Simulation summary

[HSE] PdRh2PtAg2 (C2/m, #12): E_f = 0.11 eV/atom
[HSE] defect chalcopyrite zinc gallium selenide (I-4, #82), Cu(Zn) defect, site fraction 1/5: calculated largest eigenvalue gap in the neighborhood of the Fermi level = 2.274 eV, calculated HOMO-LUMO energy gap ΔEHL = 0.000 eV; vs measured: undoped ZnGa2Se4 (I-4): band gap = 2.47 eV (powder, 295 K, diffuse reflectance)